Simulation summary

We ran TASK on orthorhombic O6 Pb3 Ti1 [Cmc2_1, No. 36] and found that its calculated TASK band gap indirectness (E_dir − Eg) is 0.16 eV.
We ran r2SCAN on In2WO4 [Fd-3m] and found that its E_f is -1.61 eV per atom.
We ran HSE06 on B-Ta2O5 [C2/c] and found that its calculated Eg is 4.73 eV. Experiment gives Ta2O5 (phase not stated) a band gap of 3.9 eV.
We ran HSE06 on SnGe7 [P63mc] and found that its calculated direct band gap is 0.11 eV and its calculated SOC-corrected band gap is 0.00 eV. Experiment gives SnGe7 (alloy, Fd-3m) a band gap of 0.49 eV (film, 4 K, photoluminescence peak) and a band gap of 0.44 eV (film, 295 K, micro-photoluminescence peak of the direct band-edge emission).
We ran r²SCAN+rVV10 on In2GaAlAs4 [R3m] and found that its calculated direct band gap is 0.47 eV.
When orthorhombic Ba2 H1 Lu1 O5 Zr1 [Pmma, No. 51] is calculated with r2SCAN, the net magnetic moment μ is 0.00 Bohr magnetons per atom.
When the (001) surface of tetragonal Li1 Mg1 Na1 Se4 Sn1 [I-4, No. 82] is calculated with r²SCAN+rVV10, the surface energy σ is 0.58 J m⁻².
When rhombohedral Be4 N2 O1 [R3m, No. 160] is calculated with HSE06, the calculated Eg is 5.79 eV.
When trigonal Mo4 S10 Se7 Te3 Ti3 Zr3 [P3, No. 143] is calculated with r²SCAN+rVV10, the E_f is -1.20 eV per atom.
When trigonal Cs3 Na1 S8 W2 [P-3m1, No. 164] is calculated with r2SCAN, the shear modulus μ is 8 GPa and the Young's modulus of elasticity is 21 GPa.
When hexagonal Hf1 Li1 S8 W3 [P6_3/mmc, No. 194] is calculated with r2SCAN, the ρ_calc is 6.80 g/cm³, the E_hull (compound itself excluded from the hull) is 91 meV atom⁻¹, the cohesive energy is 5.36 eV per atom and the electronic DOS g(EF) is 0.35 per eV per atom.
We ran r2SCAN on hexagonal Pt3 Th1 [P6_3/mmc, No. 194] and found that its E_f is -1.14 eV per atom.